Computed values

DFT-PBEsol predicts that orthorhombic Cu1 Hf1 Te2 Ti5 (Amm2, No. 38) has a volume of 18 Å3/atom. DFT-r2SCAN gives rhombohedral Cu2 Pd1 Sn4 (R-3m, No. 166) a volume of 20 Å3/atom. PET-OMat-S (machine-learned potential) predicts that orthorhombic Cu1 Fe2 Pd6 (Fmmm, No. 69) has a volume of 14 Å3/atom. EAM (force field) gives A15 tungsten a volume of 17 Å3/atom. Experiment gives it a volume of 16.42 Å³/atom (diffraction). DFT-PBEsol predicts that TiRhZn (Cmcm) has a volume of 15 Å3/atom. DFT-PBEsol predicts that rhombohedral Co4 Rh1 (R-3m, No. 166) has a volume of 11 Å3/atom. MACE-MPA-0 (machine-learned potential) predicts that tetragonal Pd2 Si2 Zr1 (I4/mmm, No. 139) has a volume of 16 Å3/atom. EAM (force field) predicts that monoclinic Co1 Fe1 Ni3 Pt2 (P2/m, No. 10) has a volume of 12 Å3/atom. PET-OMAD-S+D3(BJ) (machine-learned potential) predicts that tetragonal Hg2 S4 Si1 (I-42m, No. 121) has a volume of 23 Å3/atom. PET-MAD-S 1.6 (machine-learned potential) predicts that orthorhombic Cu2 Hg1 S2 Si1 Te2 (Fmm2, No. 42) has a volume of 24 Å3/atom. DFT-PBEsol predicts that orthorhombic Ag1 Ba1 Se3 Y1 (Cmcm, No. 63) has a volume of 26 Å3/atom. Experimentally, it has a volume of 26.36 Å³/atom (diffraction). DFT-PBEsol gives Ca2PoTe (P4/mmm) a volume of 32 Å3/atom. DFT-r2SCAN gives tetragonal C1 Hf2 N1 (P4/nmm, No. 129) a volume of 12 Å3/atom. DFT-PBEsol gives tetragonal Al1 Mg1 Rh2 (P4/mmm, No. 123) a volume of 14 Å3/atom. rVV10 gives monoclinic Mo3 Se6 Ta1 Te2 (Cm, No. 8) a volume of 23 Å3/atom. DFT-r2SCAN gives V8AlGa3 (Immm) a volume of 14 Å3/atom.